First-principles data

crystal & space group & case & theory & remark & computed energy gap [eV] & experiment \\
\hline
cubic Ca₂Rh & Fm3̄m & (111) surface, 3.9 Å thick & DFT-PBEsol & - & 0.00 & - \\
CaTlBr3 & P21/m & sheet, 1 layer & TASK & - & 5.62 & - \\
Ti3Ge & Cmcm & (110) surface, 10.0 Å film & HSE12s & - & 0.00 & - \\
tetragonal Ti₂NiAl & I4/mmm & (100) surface, 10.3 Å thick & DFT (LDA) & - & 0.00 & - \\
monoclinic SnGeSi₄N₈ & Pm & - & hybrid DFT (HSE06) & - & 4.27 & - \\
trigonal SrZn₂F₆ & P3̄1m & - & hybrid DFT (HSE06) & - & 7.09 & - \\
hexagonal ZrPo & P6₃/mmc & (101̄0) surface, 9.8 Å thick & r2SCAN+SOC & - & 0.00 & - \\
Y2Cu2GeSn & P3m1 & (11-20) surface, 8.7 Å film & HISS & - & 0.00 & - \\
rhombohedral Ag₃Al & R3̄m & (112̄0) surface, 7.2 Å thick & r2SCAN+rVV10 & - & 0.00 & - \\
PbSi7C2 & Cm & - & GFN1-xTB (tight binding) & - & 0.00 & - \\
monoclinic TaSnS₄ & C2/m & atomically thin sheet, 2 monolayers & DFT (LDA) & - & 0.00 & - \\
orthorhombic Fr₂MgSeS & Ima2 & - & LC-ωPBE & - & 7.57 & - \\
orthorhombic TiRuSi & Pnma & (100) surface, 9.0 Å thick & DFT (r2SCAN) & - & 0.00 & - \\
TiRuIrAl & - & (110) slab, film thickness ~11 Å & DFT (r2SCAN) & - & 0.00 & - \\
monoclinic Mg₃Rh₂Zn₄ & C2/m & (100) surface, 16.6 Å thick & hybrid DFT (HSE06) & - & 0.00 & - \\
tetragonal Ta₂NiPtSi₂ & P4̄m2 & - & DFT-PBEsol & - & 0.00 & - \\
monoclinic Co₅IrCu₂Al₆ & Pm & - & hybrid DFT (HSE06) & - & 0.00 & - \\
triclinic CoSb₂F₁₂ & P1̄ & atomically thin sheet, thickness 1 layer & rVV10 & - & 0.92 & - \\
cubic Rb₆BiAsS₈ & P4̄3m & - & hybrid DFT (HSE06) & - & 2.27 & - \\
tetragonal MnAl & P4/mmm & (101) surface, 10.7 Å thick & HISS & - & 0.00 & - \\
eta-Mn3N2 & I4/mmm & (110) surface, 7.9 Å film & HSEsol & not the ground state & 0.00 & - \\
tetragonal MgHfZn & P4/nmm & (100) surface, 9.6 Å thick & HSEsol+SOC & - & 0.00 & - \\
monoclinic InSb₃STe₅ & Cm & - & HISS & - & 0.71 & - \\
cubic Ir₂ZnAl & Fm3̄m & (110) surface, 10.6 Å thick & optB88-vdW & - & 0.00 & - \\
tetragonal ScZr₅Ru₄ & P4/mmm & (101) surface, 12.7 Å thick & hybrid DFT (HSE06) & - & 0.00 & - \\
orthorhombic Rh₂Ge & Pnma & (100) surface, 10.8 Å thick & DFT-PBEsol & - & 0.00 & - \\
Ti3Mo2Pt & P4/mmm & (110) surface, 4.4 Å film & hybrid DFT (HSE06) & - & 0.00 & - \\
low-temperature orthorhombic La₂NiO₄ & - & - & N12 & - & 0.00 & optical gap = 4.0 eV (for charge-transfer excitations, at an unstated temperature) \\
tetragonal InSn₂Sb & I4̄2d & (110) surface, 7.0 Å thick & hybrid DFT (HSE06) & - & 0.00 & - \\
monoclinic SrCuBiS₃ & P2₁/m & (010) surface, 5.9 Å thick & hybrid DFT (HSE06) & - & 1.47 & - \\
Rh2NiAl3 & P4/mmm & (110) surface, 8.4 Å film & DFT (r2SCAN) & - & 0.00 & - \\
TiAgCuAl & P4mm & (110) surface, 8.0 Å film & TM & - & 0.00 & - \\